{"formula": "Se₂Zr", "sg": "P3̄m1", "case": "uniaxial strain ∥ [11̄00]: -1%", "xc": "LDA", "calculated band gap [eV]": 0.00, "expt.": "unstrained Se2Zr (P-3m1): band gap 1.18 eV"}
{"formula": "HgN₂Zr₂", "sg": "P4mm", "xc": "PBE", "density [g/cm³]": 6.869, "mean distance to the nearest neighbour [Å]": 2.214, "lattice constant a [Å]": 4.272, "lattice constant c [Å]": 5.446, "mean distance from the Zr site to its 4 nearest neighbours [Å]": 2.192}
{"formula": "ordered Sn₀.₂Si₀.₈C", "sg": "P3m1", "case": "+1.5% (0001) biaxial strain", "xc": "GFN1-xTB (tight binding)", "volume [Å³ per atom]": 11.9}
{"formula": "Al₂CoMn", "sg": "P4/mmm", "case": "+1.2% (110) biaxial strain", "xc": "MACE-MPA-0 (machine-learned potential)", "energy relative to the unstrained cell [meV/atom]": 2.117, "mean in-plane stress, positive in tension [GPa]": 2.287}